Calculated properties

Calculations on CeCsO₂ (space group P4/mmm) with PET-OMat-S (machine-learned potential) yield an average volume per atom of 24 A^3/atom. With GGA-PBE, we obtain for MgZn₂ (space group C2/m) an average volume per atom of 17 A^3/atom. Measurements on MgZn2 (P63/mmc) find a volume of 16.23 Å³/atom (diffraction). With PW91+U, we obtain for infinite-layer CaFeO₂ (space group P4/mmm) a DOS at EF of 0.023 states/eV per atom, a spin polarization around the Fermi energy of 63.16 % and a maximum local spin moment of 3.722 μ_B. With revPBE+D3(BJ), we obtain for Ge2N2O (space group Cmc21) (-2% biaxial strain in the (010) plane) an average electron effective mass of 0.34 m0. With GGA-PBE, we obtain for Ru4GeSi3 (space group R3) an average volume per atom of 14 A^3/atom. Calculations on Na₅RbS₆ (space group Amm2) (+3% biaxial strain in the (010) plane, other dimensions held) with HSE yield a calculated direct band gap of 2.868 eV. Calculations on HfN₄VZr₂ (space group C2/m) with PET-OMat-S (machine-learned potential) yield a B0 of 238 GPa. Calculations on O₂Si (space group P6₂22) (+1% biaxial strain in the (11-20) plane) with HSE yield a calculated electronic band gap of 7.5 eV. Experiment gives unstrained O2Si (quartz, P3121) a band gap of 9.0 eV (approximate). Calculations on B6P (space group R-3m) with r²SCAN yield a lowest q = 0 optical phonon frequency ν_opt (minus sign if imaginary) of 343.2 cm⁻¹. Calculations on N₂OTi₂ (space group Cmc2₁) with GGA-PBEsol yield a B0 of 103 GPa. Calculations on ordered Mg₀.₅Zn₀.₅O (space group P3m1) (-3% uniaxial strain along [0001], other dimensions held) with PBE+D3(BJ) yield a strain-induced change in total energy of 6.222 meV atom⁻¹ and a uniaxial stress (tension positive) of -4.908 GPa. With HSE06@PBE, we obtain for an isolated sheet of Ga₄In₂S₃Se₃ (+3% uniaxial strain along a shortest lattice vector) a calculated electronic band gap of 2.5 eV. Calculations on AgLaO₂ (space group P6̄m2) with GGA-PBE yield a density of 6.286 g/cm^3, an average distance from each atom to its closest neighbor of 2.406 Å, a lattice constant a of 4.203 Å, a unit-cell parameter c of 4.813 Å and an avg. NN distance at the Ag site (5 neighbors) of 2.419 Å. With GGA-PBEsol, we obtain for CaFeNbO₆Sr (space group F4̄3m) a DOS within ~0.2 eV of EF of 0.368 states/eV per atom, a spin polarization around the Fermi energy of -99.98 % and a maximum local spin moment of 0.924 μ_B. With PET-MAD-S 1.6 (machine-learned potential), we obtain for BaPtSi₃ (space group I4mm) (-1.5% uniaxial strain along [001]) (remark: without LO-TO splitting) a top zone-centre optical mode of 344 cm⁻¹. With SevenNet-l3i5 (machine-learned potential), we obtain for Hf₃NSi₄Zr₂ (space group R3m) (remark: doubtful: it relaxed to a cell whose proportions differ from the given one's by over 8%) a B0 of 155 GPa. Calculations on ReSTe (space group P6̄m2) (at 2 GPa) with PBE+D3(BJ) yield an average volume per atom of 19 A^3/atom. In the lab, ReSTe (F-43m) at ambient pressure shows a volume of 21.11 Å³/atom (296 K, diffraction). With WC, we obtain for an isolated sheet of ordered Zr₀.₅Ti₀.₅Te₂ (+1.5% biaxial strain in its plane) a DOS within ~0.2 eV of EF of 0.378 states/eV per atom. With MACE-MPA-0 (machine-learned potential), we obtain for CuIn₈Mn₂Zn (space group P422) an average volume per atom of 21 A^3/atom. Calculations on monoclinic HfO₂ (-0.5% biaxial strain in the (100) plane) with LDA (VWN) yield an average electron effective mass of 1.45 m0. With GGA-PBE, we obtain for BCoFe₂ (space group I4̄) a maximum local spin moment of 2.270 μ_B. Calculations on AlGa₂P₃ (space group P3m1) with PBE0@PBE yield a calculated electronic band gap of 2.9 eV. Calculations on CoHgPb4 (space group I422) with GGA-PBE yield an average volume per atom of 26 A^3/atom. Calculations on BiI₃ (space group P3̄) (+3.6% biaxial strain in the (0001) plane) with PBE+D3(BJ) yield a lattice constant a of 7.779 Å, a unit-cell parameter c of 21.94 Å, a density of 5.109 g/cm^3, an average distance from each atom to its closest neighbor of 3.101 Å, a smallest first-neighbour distance of bismuth of 3.099 Å and a largest Bi–ligand distance in the first coordination shell of 3.122 Å. In the lab, unstrained BiI3 (P-3) shows a = 7.498, c = 20.676 Å (diffraction). In the lab, unstrained BiI3 (hexagonal, R-3) shows a density of 5.8 g/cm³ (298 K). Calculations on ordered ZnGa₁.₅Al₀.₅O₄ (space group R3̄m) with GGA-PBEsol yield a harmonic average of the effective mass of holes over crystal directions of 1.984 m0. Calculations on ZrMoS5 (space group Pm) (at 4 GPa) with LDA (remark: doubtful) yield a DOS within ~0.2 eV of EF of 0.257 states/eV per atom. With GGA-PBEsol, we obtain for ordered InGa₀.₅Al₀.₅O₃ (space group P6̄m2) (-2% biaxial strain in the (11-20) plane) a calculated direct band gap of 2.260 eV. Calculations on rutile-type IrO₂ (+1% uniaxial strain along [001]) with GGA-PBEsol yield a DOS within ~0.2 eV of EF of 0.469 states/eV per atom, a strain-induced change in total energy of 1.679 meV atom⁻¹ and a uniaxial stress (tension positive) of 5.238 GPa. With GGA-PBE, we obtain for a sheet of Pb5SnO6 an average electron effective mass of 0.49 m0. Calculations on NTa (space group P6₃/mmc) (on the lattice of MoN) with GGA-PBEsol yield an average distance from each atom to its closest neighbor of 2.153 Å and an avg. NN distance at the Ta site (6 neighbors) of 2.162 Å. With GGA-PBEsol, we obtain for CuIr (space group P-3m1) an average volume per atom of 13 A^3/atom. Calculations on In₉Lu₂Sc (space group P3̄m1) with PET-MAD-S 1.6 (machine-learned potential) yield an average volume per atom of 23 A^3/atom.